Computed values

## rubidium mercury bromide RbHg<sub>3</sub>Br<sub>7</sub> (C2/m, #12)
r²SCAN+rVV10 results
V/N: 31.7 Å³/atom

## Zr-Al compound Zr<sub>4</sub>Al<sub>5</sub> (I4/mmm, #139)
DFT-r2SCAN results
V/N: 19.0 Å³/atom

## copper gallium selenide Cu<sub>3</sub>GaSe<sub>4</sub> (I-42m, #121)
DFT-r2SCAN results
V/N: 21.0 Å³/atom

## thallium hafnium telluride TlHfTe<sub>2</sub> (R-3m, #166)
DFT-r2SCAN results
V/N: 31.7 Å³/atom

## In<sub>3</sub>AsSe<sub>2</sub>S (Pmn2<sub>1</sub>, #31)
r²SCAN+rVV10 results
V/N: 28.4 Å³/atom

## calcium niobium oxide CaNbO<sub>3</sub> (Pnma, #62)
DFT-PBEsol results
V/N: 12.1 Å³/atom

## bixbyite indium oxide (Ia-3, #206)
r²SCAN+rVV10 results
V/N: 13.0 Å³/atom
experiment: volume = 12.94 Å³/atom (diffraction)

## CuNi3O6 (Cmmm)
DFT-r2SCAN results
V/N: 9.1 Å³/atom

## cerussite (lead carbonate)
r²SCAN+rVV10 results
V/N: 13.2 Å³/atom
experiment: volume = 13.54 Å³/atom (diffraction)

## hexagonal PrCo3Ni2 (P6/mmm)
DFT-r2SCAN results
V/N: 14.3 Å³/atom

## Ba-Mn-Bi compound BaMn<sub>2</sub>Bi<sub>2</sub> (P-3m1, #164)
DFT-r2SCAN results
V/N: 32.3 Å³/atom

## KNi<sub>3</sub>P<sub>3</sub>O<sub>11</sub> (P2<sub>1</sub>/c, #14)
r²SCAN+U results
V/N: 11.2 Å³/atom
experiment: volume = 11.23 Å³/atom (296 K, diffraction)

## Ca<sub>2</sub>GeSiN<sub>4</sub> (Pc, #7)
DFT-r2SCAN results
V/N: 12.8 Å³/atom

## Sc-Pt-Sn compound Sc<sub>2</sub>PtSn (Fm-3m, #225)
DFT-r2SCAN results
V/N: 20.1 Å³/atom

## W<sub>2</sub>Zn<sub>2</sub>SrBa<sub>3</sub>O<sub>12</sub> (R3m, #160)
DFT-r2SCAN results
V/N: 13.2 Å³/atom

## RuIn3 (P42/mnm)
DFT-r2SCAN results
V/N: 22.5 Å³/atom

## zinc beryllium telluride ZnBeTe<sub>2</sub> (P-4m2, #115)
HSE06+D3 results
V/N: 24.3 Å³/atom

## scheelite strontium tungstate
DFT-r2SCAN results
V/N: 14.7 Å³/atom

## cubic perovskite BaRuO3 (Pm-3m)
DFT-r2SCAN results
V/N: 12.9 Å³/atom
experiment: BaRuO3 (R-3m): volume = 13.78 Å³/atom (diffraction)

## AuSbF6 (P-1)
PBE0 results
V/N: 20.8 Å³/atom

## GeSi<sub>7</sub> (P-43m, #215)
DFT-HSE06 results
V/N: 20.4 Å³/atom

## monoclinic terbium(III) oxide
DFT-r2SCAN results
V/N: 14.0 Å³/atom
experiment: volume = 14.19 Å³/atom (diffraction)

## magnesium cadmium oxide MgCd<sub>4</sub>O<sub>5</sub> (P3m1, #156)
DFT-r2SCAN results
V/N: 15.4 Å³/atom

## yttrium palladium fluoride YPdF<sub>6</sub> (P-1, #2)
r²SCAN+rVV10 results
V/N: 14.0 Å³/atom

## Ba-Cd-Zn compound Ba<sub>5</sub>CdZn<sub>2</sub> (I4/mcm, #140)
r²SCAN+rVV10 results
V/N: 41.5 Å³/atom

## lutetium copper silicide Lu<sub>3</sub>Cu<sub>4</sub>Si<sub>4</sub> (Immm, #71)
DFT-r2SCAN results
V/N: 15.8 Å³/atom

## Ga2SeS (P-3m1)
r²SCAN+rVV10 results
V/N: 23.1 Å³/atom

## scandium phosphide Sc<sub>3</sub>P (Pnma, #62)
r²SCAN+rVV10 results
V/N: 20.5 Å³/atom

## Zn<sub>2</sub>TeS (P-4m2, #115)
r²SCAN+rVV10 results
V/N: 23.5 Å³/atom

## HfTi3C4 (Cmmm)
DFT-r2SCAN results
V/N: 10.8 Å³/atom

## Y-Co-Zn compound Y<sub>2</sub>Co<sub>2</sub>Zn (Immm, #71)
DFT-PBEsol results
V/N: 17.5 Å³/atom

## lanthanum palladium arsenide La<sub>2</sub>PdAs<sub>2</sub> (P6<sub>3</sub>/mmc, #194)
DFT-r2SCAN results
V/N: 25.4 Å³/atom